DFT results

Task: estimate the r2SCAN+D3(BJ) result for NbOBrI₂ [C2/m] ((010) plane strained biaxially by +0.5%).
Answer: calculated min. direct gap 0.894 eV

Q: What does HSE give for HfBa₂STe₂Se [Immm]?
A: The calculated min. direct gap is 0.838 eV.

Task: estimate the mBEEF result for Mg6SSeTe4 [P3m1] (+1.12% shear strain between [0001] and [11-20]).
Answer: calculated min. direct gap 2.695 eV

Q: What does DD-PBE0 give for ZrTlAg₃S₄ [P4̄3m] ((001) plane strained biaxially by +0.5%)?
A: The calculated min. direct gap is 3.663 eV.

Task: estimate the PBEsol+D3 result for Cd₅SeTe₄ [I4̄].
Answer: calculated min. direct gap 0.776 eV
When Cd5SeTe4 (alloy, F-43m) is measured, the band gap is 1.43 eV (photoluminescence).

Task: estimate the HLE17 result for C52H62Si2 [P-1] (at 1.5 GPa).
Answer: calculated min. direct gap 0.602 eV

Task: estimate the HSE06+D3 result for β-acetonitrile (C2H3N) [Cmc21].
Answer: calculated min. direct gap 8.435 eV

Q: What does HSE give for α-AgGaO2 [R-3m] (+1.5% biaxial strain in the (0001) plane)?
A: The calculated min. direct gap is 3.445 eV, the directional harmonic mean hole mass ⟨1/mh*⟩⁻¹ is 0.949 m₀, the strain energy is 4.848 meV per atom and the average in-plane stress (σxx + σyy)/2 (tensile > 0) is 4.394 GPa.
As measured, unstrained AgGaO2 (Pna21) has a band gap of 2.2 eV (powder).

Task: estimate the r²SCAN result for SnLa₂SrO₆ [R3̄].
Answer: calculated min. direct gap 4.897 eV

Task: estimate the LC-ωPBE result for BiScNa₂Se₂S₂ [P2/m] ((001) plane strained biaxially by +1%).
Answer: calculated min. direct gap 7.015 eV and median optical transition energy E_med 10.06 eV

Task: estimate the HSE06+D3(BJ) result for C₁₈H₁₀Cl₂O₂S₂ [P1̄].
Answer: calculated min. direct gap 2.014 eV
When it is measured, the optical gap is 2.08 eV (295 K, optical spectroscopy).

Q: What does HSE06+D3 give for C₇H₇NO₂S₄ [P2₁/c] (pressurized to 2 GPa)?
A: The calculated min. direct gap is 2.141 eV.

Task: estimate the HSE result for CuCsGeF₆ [P312].
Answer: calculated min. direct gap 3.165 eV

Task: estimate the HSE result for tritin tetroxide [P2₁/c] ((100) plane strained biaxially by +3%).
Answer: calculated min. direct gap 3.044 eV

Task: estimate the HSE result for germanium dioxide [I4/m].
Answer: calculated min. direct gap 4.919 eV
Experiment gives GeO2 (rutile, P42/mnm) a band gap of 4.6 eV (single crystal, spectroscopic ellipsometry).

Task: estimate the B1WC result for palmierite-type strontium orthovanadate ((0001) plane strained biaxially by -1.5%).
Answer: calculated min. direct gap 5.397 eV
Experimentally, unstrained Sr3V2O8 (R-3m) has a band gap of 3.45 eV (powder, 295 K, UV-visible diffuse reflectance).

Q: What does HSE give for LuSbO₄ [P2₁/c] (cell parameters taken from LuBiO₄)?
A: The calculated min. direct gap is 3.675 eV.

Task: estimate the HSE result for AlInTe₂ [Cm].
Answer: calculated min. direct gap 0.995 eV

Q: What does r²SCAN give for KAgC2N2 [R-3m]?
A: The calculated min. direct gap is 3.743 eV.

Q: What does ωB97X give for IAtCl₂ [P1̄]?
A: The calculated min. direct gap is 5.487 eV.

Task: estimate the DD-RSH-CAM result for potassium lead tribromide [R3̄c].
Answer: calculated min. direct gap 3.880 eV

Task: estimate the DD-RSH-CAM result for C₁₀H₁₀Cl₂HgN₆O₂ [P1̄] (pressurized to 1 GPa).
Answer: calculated min. direct gap 5.536 eV

Task: estimate the r2SCAN+D3(BJ) result for C₈H₆N₂O₂S₄ [P1̄] (pressurized to 6 GPa).
Answer: calculated min. direct gap 0.836 eV

Task: estimate the r2SCAN0 result for chalcopyrite copper aluminum diselenide ([001] axis strained uniaxially by -1%) (remark: doubtful: the differences between the cells may be largely numerical noise or rounding).
Answer: calculated min. direct gap 3.277 eV
Experimentally, unstrained CuAlSe2 (I-42d) has a band gap of 2.61 eV (diffuse reflectance).

Q: What does HISS+SOC give for PdRbCsGe₂ [P6̄m2]?
A: The calculated min. direct gap is 0.932 eV.

Q: What does M06-HF give for InGa2TeSe2 [P3m1] (at 2 GPa)?
A: The calculated min. direct gap is 5.443 eV.

Task: estimate the HSEsol result for Pb₂MgSeTe₂ [Immm].
Answer: calculated min. direct gap 1.297 eV

Q: What does GW (G0W0 from HSE06) give for Ge₂Sb₄SeTe₇ [Pm] (remark: doubtful)?
A: The calculated min. direct gap is 0.472 eV.

Q: What does BLYP give for Bi₂Ca₅O₂ [P4/mmm] (+3.6% (001) biaxial strain, out-of-plane dimension fixed)?
A: The calculated min. direct gap is 1.003 eV.

Q: What does MS-PBEl give for hexagonal WO3 [P6/mmm] (-1% biaxial strain in the (11-20) plane)?
A: The calculated min. direct gap is 1.531 eV.
Experiment gives unstrained WO3 (P21/c) a smallest direct gap of 3.5 eV (direct optical gap, photoelectrochemical).

Q: What does r2SCAN+rVV10 give for C₂H₃As [Cmc2₁]?
A: The calculated min. direct gap is 2.976 eV.

Q: What does HSE give for lithium potassium molybdate [I4̄]?
A: The calculated min. direct gap is 6.322 eV.